When TiW3Cu4 (I4mm, no. 107) is calculated with PET-MAD-S 1.6 (machine-learned potential), the cell volume per atom is 14 Å^3/atom.

We ran PET-OMAD-S (machine-learned potential) on NbP (I41md) and found that its cell volume per atom is 16 Å^3/atom.

When MgCd2O3 (Cm) is calculated with DFT-LDA, the cell volume per atom is 14 Å^3/atom.

When θ-TaN (P-6m2, no. 187) is calculated with GGA-PBEsol, the cell volume per atom is 11 Å^3/atom. As measured, it has a volume of 10.78 Å³/atom (diffraction).

When KFe2As2 (I4/mmm) is calculated with GGA-PBEsol, the cell volume per atom is 19 Å^3/atom.

We ran PET-OMat-S (machine-learned potential) on ordered CaI1.5Br0.5 (C2/m, no. 12) and found that its cell volume per atom is 41 Å^3/atom.

We ran PET-OMAD-S (machine-learned potential) on Th2S3-type Ti2O3 (Pnma, no. 62) and found that its cell volume per atom is 9 Å^3/atom. In the lab, Ti2O3 (R-3c) shows a volume of 10.44 Å³/atom (diffraction).

When α-PbO2-type GeO2 (Pbcn) is calculated with rigid-ion Morse (force field), the cell volume per atom is 9 Å^3/atom. In experiments on GeO2 (P42/mnm), the volume is 9.21 Å³/atom (diffraction).